GGA-PBEsol gives Al substituting for Zn in ZnCo2S4 (I41/amd) (1 in 4) an a of 6.713 Å, a c-axis lattice parameter of 9.474 Å, a mean dopant–neighbour distance over the 4 closest atoms of 2.282 Å and a volume change per atom of 0.014 %. DFT-LDA predicts that cubic BaNbO3 has a density of states within about 0.4 eV of the Fermi energy of 0.240 states/eV per atom. PET-OMat-S (machine-learned potential) predicts that Ni2PdSb4(001) (No. 12) (film thickness 15.9 Å) has a specific surface energy of 0.4 J m⁻². Experimentally, CsAgCl2 (Cmcm) has a band gap of 4.17 eV (powder, UV-vis absorption). PW91 predicts that CsAgCl2 (P4/mmm) has a calculated VBM–CBM gap of 1.5 eV.